First-principles data

* A15 Ti3Hg (space group Pm-3n): r2SCAN average volume per atom 17.3 Å³ per atom [experiment: volume = 17.44 Å³/atom (diffraction)]
* MoTi (space group Pm-3m, cubic), fixed NbTi cell: BLYP near-Fermi-level density of states (DOS, window half-width ≈ 0.2 eV) 2.123 states/eV per atom, ⟨v<sub>F</sub>⟩ 3.546 10⁵ m/s, elastic tensor component C<sub>11</sub> 127.2 GPa, elastic tensor component C<sub>12</sub> 93.88 GPa, elastic tensor component C<sub>44</sub> -13.14 GPa
* W<sub>2</sub>MoO<sub>9</sub> (space group Cmmm, orthorhombic), ε<sub>biax</sub> = -3% in the (010) plane: LDA (remark: doubtful: the gap is so narrow that the bands may be crossed or inverted) computed energy band gap 0.12 eV
* GeSi<sub>2</sub>N<sub>4</sub> (space group Pm, monoclinic): PBE (remark: doubtful: it includes the strain energy of another functional's geometry) heat of formation -0.65 eV/atom
* MnCo<sub>3</sub> (space group Pm-3m, cubic): PBE (remark: doubtful) average volume per atom 10.4 Å³ per atom
* TiSiO<sub>4</sub> (space group C2, monoclinic), ε<sub>biax</sub> = +0.5% in the (100) plane: rigid-ion Morse (force field) average volume per atom 18.4 Å³ per atom
* Cu3HgC (space group Pm-3m), +2.4% biaxial strain in the (001) plane: PBE (remark: without LO-TO splitting) highest optical phonon frequency at Γ 611 cm-1
* NbVO<sub>5</sub> (space group Cm, monoclinic), ε<sub>biax</sub> = -2.4% in the (001) plane: r2SCAN lattice constant a 11.98 Å, unit-cell edge length b 3.614 Å, c-axis lattice parameter 4.174 Å, density 4.113 g/cm^3, average distance from each atom to its closest neighbor 1.745 Å, minimum first-shell distance around O 1.578 Å
* MoSiC<sub>2</sub> (space group P6<sub>3</sub>mc, hexagonal): AM05+SOC near-Fermi-level density of states (DOS, window half-width ≈ 0.2 eV) 0.449 states/eV per atom
* PbZnS<sub>2</sub> (space group P-6m2, hexagonal): LDA average volume per atom 25.2 Å³ per atom
* MoTa2VO8 (space group Cm), -0.5% biaxial strain in the (001) plane: PBE near-Fermi-level density of states (DOS, window half-width ≈ 0.4 eV) 0.295 states/eV per atom, spin polarisation in the vicinity of the Fermi level 3.49 %, maximum local spin moment 1.530 Bohr magnetons, strain energy E<sub>s</sub> 0.383 meV atom⁻¹, average in-plane stress (tensile positive) -1.232 GPa
* SnMgO2 (space group Imma), +1% biaxial strain in the (001) plane: vdW-DF-C09 average volume per atom 16.5 Å³ per atom